Computed values

1. ScOF [Fddd], Ti substituting for Sc, 1 in 8: HSE06 calculated largest energy gap near the Fermi level 3.337 eV, calculated energy of the lowest unoccupied state relative to the highest occupied state 2.913 eV, total magnetic moment per cell 1 μB, largest local magnetic moment (spin contribution) 0.777 μB
2. Ruddlesden–Popper Sr<sub>4</sub>Ti<sub>3</sub>O<sub>10</sub>, Zr substitutional on Sr (9-fold site), dopant: Zr, 12.5%: DD-r²SCANH (remark: doubtful: the moment doesn't fit the electron count, so bands are partly filled on this k-mesh) calculated largest energy gap near the Fermi level 3.171 eV, calculated energy of the lowest unoccupied state relative to the highest occupied state 0.000 eV, total magnetic moment per cell 1.5 μB, largest local magnetic moment (spin contribution) 0.368 μB [experimental value: Sr4Ti3O10 (I4/mmm): band gap 3.39 eV (film, 49.3 nm, in the basal plane, ellipsometry and reflectivity)]
3. KH<sub>8</sub>N<sub>3</sub> [C222<sub>1</sub>], O substitutional on N (3-fold site), substitution level 1/18: r²SCAN calculated largest energy gap near the Fermi level 2.372 eV, calculated energy of the lowest unoccupied state relative to the highest occupied state 0.000 eV
4. HgZn<sub>3</sub>SSe<sub>3</sub> [P1], neutral interstitial Se, 32-site supercell: HSE06 calculated largest energy gap near the Fermi level 1.482 eV, calculated energy of the lowest unoccupied state relative to the highest occupied state 1.482 eV
5. Li<sub>5</sub>NbO<sub>5</sub> [C2/c], neutral Nb-on-Li antisite (site 1 of 3), 44-site supercell: DD-RSH-CAM calculated largest energy gap near the Fermi level 3.106 eV, calculated energy of the lowest unoccupied state relative to the highest occupied state 2.607 eV, total magnetic moment per cell 2 μB, largest local magnetic moment (spin contribution) 0.873 μB
6. AlAsSe<sub>3</sub> [C2/m], neutral missing Se atom (next to 3 Al), 30-site supercell: DD-RSH-CAM calculated largest energy gap near the Fermi level 1.471 eV, calculated energy of the lowest unoccupied state relative to the highest occupied state 1.471 eV
7. Mg<sub>3</sub>BN<sub>3</sub> (magnesium boronitride) [P4/mmm]: PBEsol0 calculated largest energy gap near the Fermi level 1.979 eV, calculated energy of the lowest unoccupied state relative to the highest occupied state 1.979 eV
8. Sr<sub>4</sub>NiO<sub>6</sub> [R-3c], neutral missing Sr atom (6-fold site), 44-site supercell: HSE06 calculated largest energy gap near the Fermi level 1.985 eV, calculated energy of the lowest unoccupied state relative to the highest occupied state 0.000 eV, total magnetic moment per cell 2 μB, largest local magnetic moment (spin contribution) 0.328 μB